Simulation summary

## KLiPdCl<sub>6</sub> (#149), biaxially strained by -1.6% in the (11-20) plane
DD-RSH-CAM results
calculated min. direct gap: 4.292 eV

## HfSe3 (P21/m), -0.5% biaxial strain in the (001) plane
HISS results
calculated min. direct gap: 1.574 eV

## WMoS4 (P-6m2), +4.5% biaxial strain in the (0001) plane, other dimensions held
r2SCAN+D3(BJ) results
calculated min. direct gap: 1.134 eV
experiment: unstrained Mo0.5W0.5S2 (alloy, 2H, P63/mmc): smallest direct gap 1.94 eV (80 K, reflectance spectroscopy)

## Zn4CsP3 (P4/mmm), uniaxial strain ε = +2.4% along [001]
HSEsol results
calculated min. direct gap: 0.922 eV

## Al<sub>2</sub>Ge<sub>2</sub>O<sub>7</sub> (#12)
WC results
calculated min. direct gap: 3.881 eV

## InGaAlBAs<sub>4</sub> (#82), cell parameters taken from InGaAlBP<sub>4</sub>
HSE06 results
calculated min. direct gap: 1.456 eV

## Tl<sub>2</sub>Pb<sub>2</sub>S<sub>3</sub> (#12), biaxially strained by +2% in the (001) plane
LDA (VWN) results
calculated min. direct gap: 0.728 eV

## Cd<sub>2</sub>Zn<sub>2</sub>SeTe<sub>3</sub> (#160)
evGW0@r2SCAN results
calculated min. direct gap: 1.305 eV

## ZnIn2SiO6 (R3)
HSE06 results
calculated min. direct gap: 3.789 eV

## BaHOI (#186)
PBEsol+D3(BJ) results
calculated min. direct gap: 3.732 eV

## layered LiRhO<sub>2</sub>
rMGGAC results
calculated min. direct gap: 2.242 eV

## Rb<sub>2</sub>Na<sub>2</sub>HgAs<sub>2</sub> (#166), cell parameters taken from K<sub>2</sub>Na<sub>2</sub>HgAs<sub>2</sub>
HSE06 results
calculated min. direct gap: 1.411 eV